Simulation summary

## MnVS$_{3}$ (P2$_{1}$/m)
DFT-r2SCAN results
bandwidth of hyperbolic dispersion: 0.00 eV
chroma C*: 3
CIE 1976 lightness (L*): 64
a* value: 3
b* color value (+ yellow, − blue): -2
lowest plasma energy ħω_p over all polarisations: 0.69 eV

## chalcopyrite copper gallium ditelluride (I$\bar{4}$2d)
AMSET without the carriers' screening of phonons (r²SCAN's bands fitted to HSE06's, with spin-orbit coupling) results
relative contribution of polar optical phonons to hole scattering in the pure crystal at 300 K: 91 %
thermoelectric power factor (PF) anisotropy ratio, best/worst axis, with hole doping optimized for the best axis (AMSET, T = 300 K): 1.0
p-type PF_max (AMSET, best axis, 300 K): 16.4 μW/(cm K²)
AMSET electrical conductivity at 300 K for a hole concentration of 10¹⁹ cm⁻³: 229 S/cm
hole drift mobility μ computed using AMSET at a carrier density of 10¹⁹ cm⁻³ and 300 K: 143 cm² V⁻¹ s⁻¹

## zinc carbazate (Pc)
r²SCAN+rVV10 results
elastic shear modulus: 16 GPa
elastic modulus: 41 GPa

## ordered Mg$_{0.8}$Zn$_{0.2}$Se (Cmc2$_{1}$), temperature: 300
r²SCAN+rVV10 results
lattice thermal conductivity along the most conductive direction at 300 K (BTE, r2SCAN): 13.27 W/(m K)
average LTC at 300 K excluding isotope scattering, from r2SCAN Boltzmann transport calculations: 12.03 W/(m K)
r2SCAN BTE 4ph share of heat-carrying phonon scattering at T = 300 K: 15.4 %
thermal-conductivity-weighted median phonon mean free path at 300 K from r2SCAN BTE calculations: 110.5 nm
κ$_{ph}$,a (300 K, r2SCAN BTE): 10.04 W/(m K)
κ$_{ph}$(300 K) parallel to b from the Peierls–Boltzmann equation at the r²SCAN level: 11.04 W/(m K)

## NbMoGaC (P$\bar{3}$m1), elements: Mo and Nb
DFT-r2SCAN results
minimum Mo/Nb site-exchange energy: 0.06 eV

## zincblende magnesium selenide (F$\bar{4}$3m)
r²SCANh results
static dielectric constant: 6.6

## NbGeAs (P4/nmm)
DFT-r2SCAN results
net magnetic moment μ: 0.00 Bohr magnetons per atom

## Cu$_{3}$In$_{2}$GaSe$_{6}$ (C2)
r²SCAN+rVV10 results
compression modulus: 67 GPa

## BaAu$_{2}$SnS$_{4}$ (I222)
AMSET without the carriers' screening of phonons (r²SCAN's bands fitted to HSE06's, with spin-orbit coupling) results
Fröhlich scattering fraction for electrons in the impurity-free crystal at 900 K: 98 %
AMSET peak σS² along the most favourable axis divided by σS² along the least favourable axis at equal n-type doping and 900 K: 1.6
(S²σ)_max along the best-performing axis (n-type, T = 900 K, AMSET): 2.7 μW/(cm K²)
electron conductivity σ$_{n}$ at 900 K (10¹⁹ electrons/cm³, AMSET): 12 S/cm
electron drift mobility μ computed using AMSET at a carrier density of 10¹⁹ cm⁻³ and 900 K: 7 cm² V⁻¹ s⁻¹

## LiSbF6 (R-3)
HSE06 with spin-orbit coupling where it matters, over all directions results
CBM effective mass: 1.04 mₑ

## Sc$_{2}$O$_{2}$Se (P6$_{3}$/mmc)
DFT-r2SCAN results
lattice thermal conductivity along the most conductive direction at 300 K (BTE, r2SCAN): 13.48 W/(m K)

## ordered Mg$_{0.8}$Hg$_{0.2}$S (R3m)
DFT-r2SCAN results
crystal density: 3.26 g cm⁻³
decomposition energy ΔE$_{d}$ (compound minus competing phases): 38 meV atom⁻¹
E$_{coh}$: 3.56 eV/atom

## Li$_{4}$YAs$_{2}$ (R$\bar{3}$m)
DFT-r2SCAN results
square root of the Fermi-surface average of v_F²: 5.25 10⁵ m/s
ω$_{p}$ (E ∥ a): 3.03 eV
ω$_{p}$ (E ∥ b): 3.03 eV
unscreened plasma frequency along c: 3.40 eV

## Na$_{2}$ZnGeO$_{4}$ (Pc), (0 1 0) face
DFT-r2SCAN results
surface energy per unit area: 0.64 J/m²

## CaNi2Cu3 (Cmmm)
DFT-r2SCAN results
compression modulus: 121 GPa

## LuPaO$_{4}$ (P4/mmm)
DFT-HSE06 results
calculated energy gap: 3.98 eV

## D03 Cu$_{3}$Al
linear response in r²SCAN results
electron-phonon coupling constant λ: 0.30

## MnNiAs (Pnma), (1 0 1) face
DFT-r2SCAN results
workfunction: 4.08 eV

## Y$_{4}$Cu$_{2}$AuSb$_{8}$ (P$\bar{4}$m2)
r²SCAN+rVV10, with independent particles results
optical constant k of the film at 365 nm: 2.93
film refractive index at 365 nm: 2.48

## potassium metaantimonate (R$\bar{3}$)
a thermal average over PBEsol's bands (fitted to HSE06's) results
valence-band conductivity effective mass based on HSE06 bands: 7.495 mₑ

## Hf$_{3}$SiN$_{2}$ (P6$_{3}$/mmc), spin-orbit: if heavy
the Boltzmann equation for a metal (r²SCAN, scaled by Ziman's formula, with PBEsol's spin-orbit correction) results
r2SCAN Ziman electron-phonon resistivity at 77 K, SOC-corrected where applicable: 5.29 μΩ·cm

## MnPd$_{4}$Au$_{3}$ (I4/mmm), (1 1 2) face
DFT-r2SCAN results
surface energy per unit area: 1.48 J/m²

## zinc-blende GaBi (F-43m)
r²SCAN+rVV10 results
net magnetic moment μ: 0.00 Bohr magnetons per atom

## ErNi4As2 (P42/mnm)
DFT-r2SCAN results
volume: 13.7 Å3/atom
experimental value: volume 13.98 Å³/atom (diffraction)